Simulation summary

Ti-Rh-In compound Ti2Rh2In (P4/mbm) / MACE-MPA-0 (machine-learned potential) / average volume per atom: 16.4 A^3/atom
lead bismuth iodide (Pb2BiI) (R-3m) / PBEsol / min. optical phonon freq. at Γ (imag. as negative): 47.79 cm⁻¹
lanthanum gold zinc arsenide (LaAuZnAs2) (P3m1) / SCAN / density of states within about 0.2 eV of the Fermi energy: 0.056 states/eV per atom
CO (Pnma) / r2SCAN+D3(BJ) / average volume per atom: 19.8 A^3/atom
NbMn4Mo5 (P4/mmm) / PET-OMat-S (machine-learned potential) / average volume per atom: 14.2 A^3/atom
NpTeO5, atomically thin sheet / r2SCAN / electron affinity (EA): 5.67 eV
Ta-Nb-Ru-Cu compound TaNbRu2Cu4 (Pmm2), ε_[001] = -1%, uniaxial / PBEsol / density of states within about 0.2 eV of the Fermi energy: 0.662 states/eV per atom / ΔE vs. the undeformed cell: 0.490 meV/atom / σ (uniaxial, tension positive): -1.262 GPa
Sc2O3 (Pbcn) / r2SCAN / average volume per atom: 11.3 A^3/atom; vs measured: Sc2O3 (Ia-3): volume 11.96 Å³/atom (diffraction)